orthorhombic GaTlSeTe (Fmmm) (uniaxial strain ε = -1.6% along [100]) was studied in PET-OMAD-S (machine-learned potential), where its mean atomic volume equals 27.4 Å³ per atom. HgAs2O6 (P-31m) (+0.75% biaxial strain in the (0001) plane) was studied in PET-OMat-S (machine-learned potential), where its mean atomic volume equals 12.2 Å³ per atom. When unstrained HgAs2O6 (P-31m) is measured, the volume is 11.28 Å³/atom (293 K, diffraction). tetragonal Nb$_{4}$CN$_{2}$ (I4/mmm) was studied in GGA-PBE, where its mean atomic volume equals 12.2 Å³ per atom. Within GFN1-xTB (tight binding), zinc-blende SiGe (F-43m) (at 1 GPa) is found to have a mean atomic volume of 22.9 Å³ per atom. Within GGA-PBEsol, CrHf4NbN6 (P-3m1) is found to have a mean atomic volume of 10.7 Å³ per atom. tetragonal platinous sulfide (under biaxial strain of -1.5% in the (100) plane) was studied in rev-vdW-DF2, where its mean atomic volume equals 18.5 Å³ per atom. Measurements on unstrained PtS (P42/mmc) find a volume of 18.36 Å³/atom (diffraction). Within GGA-PBE, orthorhombic Cd$_{3}$F$_{2}$Br$_{2}$Cl$_{2}$ (Fmmm) (uniaxial strain ε = +1% along [001]) is found to have a mean atomic volume of 30.1 Å³ per atom. Within PET-MAD-S 1.6 (machine-learned potential), tetragonal barium iron arsenide (I4/mmm) (under biaxial strain of -1.5% in the (001) plane) is found to have a mean atomic volume of 19.3 Å³ per atom. Experiment gives unstrained BaFe2As2 (I4/mmm) a volume of 20.43 Å³/atom (293 K, diffraction). Within GGA-PBE, La2YAlO6 (P3m1) is found to have a mean atomic volume of 14.1 Å³ per atom. Within EAM (force field), Pt (Fm-3m) is found to have a mean atomic volume of 15.1 Å³ per atom. Experiment gives it a volume of 15.08 Å³/atom (diffraction). yttrium hafnium titanium oxide (Y2HfTiO7) (Cm) (under 5 GPa pressure) was studied in r²SCAN, where its mean atomic volume equals 12.2 Å³ per atom. Within r²SCAN, Ta3Nb3C4 (P3m1) is found to have a mean atomic volume of 13.3 Å³ per atom. cubic AlFe$_{3}$H (Pm$\bar{3}$m) (spin polarization neglected) was studied in GGA-PBEsol, where its mean atomic volume equals 9.0 Å³ per atom. hexagonal BaTiO$_{3}$ (barium metatitanate) (P6$_{3}$/mmc) was studied in SevenNet-l3i5 (machine-learned potential), where its mean atomic volume equals 15.3 Å³ per atom. In experiments on BaTiO3 (R3m), the volume is 12.85 Å³/atom (diffraction). Sc3Ga2AlN6 (Cm) (at 8 GPa) was studied in r²SCAN, where its mean atomic volume equals 11.7 Å³ per atom. Within RPBE, rock-salt titanium(III) nitride (Fm$\bar{3}$m) is found to have a mean atomic volume of 9.8 Å³ per atom. As measured, it has a volume of 9.49 Å³/atom (diffraction).